Calculated properties

## orthorhombic WP2(010) surface [Cmc21], thickness t = 11.1 Å
PBEsol results
calculated electronic band gap: 0.00 eV
measured: bulk WP2 (Cmc21): band gap = 0 eV (a metal, no gap)

## HfSiSe [P4/nmm]
revTPSS results
calculated electronic band gap: 0.00 eV

## Cr [Im-3m], (001) surface, 9.9 Å film
PBEsol results
remark: doubtful
calculated electronic band gap: 0.00 eV
measured: bulk Cr (bcc, Im-3m): band gap = 0 eV (a metal, no gap)

## trigonal CdPbSSe(11-20) surface [P3m1], thickness t = 4.1 Å
HSE06@PBE results
calculated electronic band gap: 1.43 eV

## Al2SeS [Pmn21]
HSE06@PBE results
calculated electronic band gap: 2.47 eV

## NaCl-type LuN(001) surface, thickness t = 14.1 Å
PBEsol results
remark: doubtful: the gap is so narrow that the bands may be crossed or inverted
calculated electronic band gap: 0.05 eV
measured: bulk LuN (rock-salt, Fm-3m): band gap = 1.55 eV

## monoclinic ordered Sn0.5Si0.5O2 [C2]
PBE results
calculated electronic band gap: 2.49 eV

## rhombohedral ordered PbS0.5Se0.5(11-20) surface [R-3m], thickness t = 4.3 Å
PBE results
calculated electronic band gap: 1.68 eV
measured: bulk PbS0.5Se0.5 (alloy, Fm-3m): band gap = 0.33 eV (300 K)

## monoclinic TiHfGe2Si2(100) surface [C2], thickness t = 8.8 Å
PBE results
calculated electronic band gap: 0.00 eV

## monoclinic SnGe2Te3(010) surface [Cm], thickness t = 6.4 Å
PBE results
calculated electronic band gap: 0.47 eV

## GaAl2Sb3 [Imm2]
TPSS results
calculated electronic band gap: 0.82 eV

## tetragonal Cu2Sb(100) surface [P4/nmm], thickness t = 7.9 Å
PBEsol results
calculated electronic band gap: 0.00 eV
measured: bulk Cu2Sb (P4/nmm): band gap = 0 eV (a metal, no gap)

## orthorhombic CdZn2O3(100) surface [Cmc21], thickness t = 5.1 Å
BLYP+D3(BJ) results
calculated electronic band gap: 1.65 eV

## SnSiGe2O8 [P-1]
GW (G0W0 from PBEsol) results
calculated electronic band gap: 2.54 eV

## defect stannite In2ZnSe4(101) surface, thickness t = 10.5 Å
PBE+D3 results
calculated electronic band gap: 0.99 eV
measured: In2ZnSe4 (I-42m): band gap = 1.82 eV (film, 293 K, optical absorption)

## orthorhombic PtGe2(001) surface [Pnnm], thickness t = 4.4 Å
PBE results
calculated electronic band gap: 0.00 eV
measured: bulk PtGe2 (Pnnm): band gap = 0 eV (metallic, no gap)